First-principles data

Calculations on Cs2SiTe3 (C2/m) with r2SCAN+rVV10 yield a V/N of 43.6 Å3/atom.
Calculations on rock salt LiCl (Fm-3m) with r2SCAN0 yield a V/N of 16.5 Å3/atom. Experimentally, LiCl (Fm-3m) has a volume of 17.00 Å³/atom (diffraction).
Calculations on SbCl3 (Pnma) with r2SCAN+D4 yield a V/N of 29.2 Å3/atom.
With r2SCAN, we obtain for KCdSbTe2S (Cmc21) a V/N of 32.3 Å3/atom.
With r2SCAN+rVV10, we obtain for LiNbN2 (lithium niobium nitride) (Pnma) a V/N of 11.7 Å3/atom.
With r2SCAN+rVV10, we obtain for K2LiCrI6 (potassium lithium chromium iodide) (C2/m) a V/N of 34.4 Å3/atom.
With r2SCAN, we obtain for CaVSiO5 (Cc) a V/N of 11.3 Å3/atom.
Calculations on CsCuZrTeSe2 (Cmcm) with r2SCAN+rVV10 yield a V/N of 29.1 Å3/atom.
Calculations on Cu3O4 (copper oxide) (C2/m) with r2SCAN yield a V/N of 10.4 Å3/atom.
With PBE+U, we obtain for Mn2F5 (C2/m) a V/N of 15.7 Å3/atom.
Calculations on Gd2OsO7 (gadolinium osmium oxide) (P-1) with r2SCAN yield a V/N of 14.4 Å3/atom.
Calculations on (SO2)(SF3)(SO3F) (P1) with r2SCAN+D4 yield a V/N of 15.0 Å3/atom.